Calculated properties

orthorhombic TiAl2 [#59], (010) facet, 9.4 Å thick
functional: r2SCAN meta-GGA
E_surf: 1.65 J/m^2

monoclinic ordered AgCd0.5Hg1.5AlS4 [#5]
functional: DFT (PBEsol)
ΔEf: -0.47 eV per atom

monoclinic Pd5Au7 [#12], (100) facet, 12.8 Å thick
functional: r2SCAN meta-GGA
average nearest-neighbor distance: 2.802 Å
geometric slab thickness excluding atomic radii: 11.30 Å
shortest interatomic distance: 2.762 Å

SrRhZnIn [R3m]
functional: PET-OMAD-S (machine-learned potential)
frequency of the lowest Γ-point optical mode (negative values denote imaginary frequencies): 79.40 cm-1

monoclinic titanium dioxide [#15]
functional: rigid-ion Morse (force field)
volume: 16.7 Å³/atom
lab value: TiO2 (P42/mnm): volume 10.39 Å³/atom (300 K, diffraction)

CaCuAs [P-6m2], (11-20) surface, 4.1 Å film
functional: HSE06 hybrid DFT
valence band maximum below the vacuum level: 3.63 eV

CrCo3 [Pm-3m]
functional: DFT (PBEsol)
remark: doubtful
volume: 10.3 Å³/atom

tetragonal Ba8Bi5Se [#82], neutral He interstitial (He_i), supercell size: 28 atoms
functional: r2SCAN meta-GGA
largest host-atom relaxation distance: 0.057 Å

trigonal potassium hexafluorotechnetate(IV) [#147], Na incorporated on the K sublattice (Na_K), 1 out of 6
functional: OFR2
remark: doubtful: the average over energy may be far from the value at the Fermi level itself, and can even change the other way
mean density of states in a window of roughly ±0.4 eV centred on EF: 0.918 states/eV per atom

tetragonal Pd9AuSn2 [#123], neutral antisite Au on the Sn sublattice (Au_Sn), supercell size: 24 atoms
functional: MS1
mean density of states in a window of roughly ±0.4 eV centred on EF: 0.865 states/eV per atom

orthorhombic SrNbO3 [#62], (100) facet, 5.7 Å thick
functional: r2SCAN meta-GGA
WF: 2.42 eV

hexagonal Ta4ZnC2P [#187], Ga incorporated on the Zn sublattice (Ga_Zn), 1 out of 4
functional: r2SCAN meta-GGA
mean density of states in a window of roughly ±0.4 eV centred on EF: 0.311 states/eV per atom

orthorhombic NbW3Mo [#42], (010) facet, 6.7 Å thick
functional: rev-vdW-DF2
remark: doubtful: it includes the strain energy of another functional's geometry
E_surf: 3.45 J/m^2

cubic CaPd3S4 [#223], N incorporated on the S sublattice (N_S), 1 out of 16
functional: SOGGA
remark: doubtful: the moment doesn't fit the electron count, so bands are partly filled on this k-mesh
theoretical E_gap (HOMO-LUMO): 0.000 eV

orthorhombic RuFeIr4 [#47], (110) facet, 6.5 Å thick
functional: HSE06 hybrid DFT
mean density of states in a window of roughly ±0.2 eV centred on EF: 0.643 states/eV per atom
spin polarization P close to the Fermi level: 1.00 %
highest spin magnetic moment among all atomic sites: 3.522 μB

monoclinic Ag2CdGeSe3Te [#8], (010) facet, 4.2 Å thick
functional: HSE06 hybrid DFT
valence band maximum below the vacuum level: 6.17 eV